Calculations on Ni₄PtFe [P3m1, No. 156] with GGA-PBE yield a calculated bandgap energy of 0.00 eV.

Calculations on Hf₃Na₂Cl₈ [R3m, No. 160] (+4.5% biaxial strain in the (11-20) plane) with PBE0@PBE yield a calculated lowest direct bandgap of 1.690 eV.

With PBE0@PBE, we obtain for a two-dimensional (2D) nanosheet of GaInSe₂ (+1.5% biaxial strain in its plane) a calculated bandgap energy of 2.59 eV.

With DFT-LDA, we obtain for ZrGeSi₄N₈ [R3m, No. 160] a volume per atom of 9.3 A^3/atom.

Calculations on Zr₂SrBaO₆ [P4/mmm, No. 123] with r²SCAN yield a crystal density of 5.731 g/cc, a mean nearest-neighbour (NN) spacing of 2.253 angstrom, a cell length a of 4.178 angstrom, a lattice parameter c of 8.356 angstrom and a shortest Zr–X distance (X any atom) of 2.062 angstrom.

With r2SCAN+D3(BJ), we obtain for PbSr₂O₄ [Pbam, No. 55] a calculated lowest direct bandgap of 2.055 eV. When it is measured, the band gap is 1.75 eV (orthorhombic Pbam, powder, 300 K, UV-Vis diffuse reflectance).

Calculations on L12 FePd₃ with GGA-PBE yield a DOS near EF (about ±0.2 eV) of 0.851 states/eV per atom, an avg. Fermi velocity vF of 3.098 10⁵ m/s, a spin polarisation in the vicinity of the Fermi level of -46.78 % and a maximum atom-resolved spin moment of 3.304 μB. In experiments on it, the ordered moment is 2.73 μB (Cu3Au type, for Fe, 300 K, neutron diffraction and magnetization).

Calculations on AlGa₂P₃ [P3m1, No. 156] (-1% biaxial strain in the (11-20) plane) with PBE0@PBE yield a calculated bandgap energy of 2.82 eV.

Calculations on CaNa₂H₂Cl₂ [P4/mmm, No. 123] with PBE+D3(BJ) yield a harmonic mean of the directional hole effective masses of 1.122 m_0.

With HSE, we obtain for ScNbO4 [P-4m2] (at 16 GPa) a calculated lowest direct bandgap of 3.683 eV. In experiments on ScNbO4 (monoclinic wolframite-type, P2/c) at ambient pressure, the band gap is 4.8 eV (powder, UV-vis diffuse reflectance).

With DFT-LDA, we obtain for a sheet of GaTe (-1% biaxial strain in its plane) an ionization potential of 5.05 eV.

Calculations on TlLuTe2 [R-3m] with PET-OMat-S (machine-learned potential) (remark: without LO-TO splitting) yield a maximum zone-center phonon frequency (no LO-TO splitting) of 131 cm⁻¹.

With rVV10, we obtain for SnGeS₂ [Pmn2₁, No. 31] (at 8 GPa) a cell length a of 3.807 angstrom, a length of lattice vector b of 10.54 angstrom, a lattice parameter c of 4.084 angstrom, a crystal density of 5.175 g/cc, a mean nearest-neighbour (NN) spacing of 2.539 angstrom and a min. S–1NN distance of 2.431 angstrom.

Calculations on RbFe2S3 [Cmcm] (+0.8% uniaxial strain along [100]) with GGA-PBE yield a volume per atom of 23.0 A^3/atom. In experiments on unstrained RbFe2S3 (Cmcm), the volume is 23.52 Å³/atom (diffraction).

Calculations on NbTaC₂ [P4/mmm, No. 123] with WC (remark: without LO-TO splitting) yield a maximum zone-center phonon frequency (no LO-TO splitting) of 623 cm⁻¹.

Calculations on GaIn₂As₃ [Imm2, No. 44] with GGA-PBEsol yield a cell length a of 4.194 angstrom, a length of lattice vector b of 12.60 angstrom, a lattice parameter c of 5.957 angstrom, a crystal density of 5.529 g/cc and a mean nearest-neighbour (NN) spacing of 2.514 angstrom.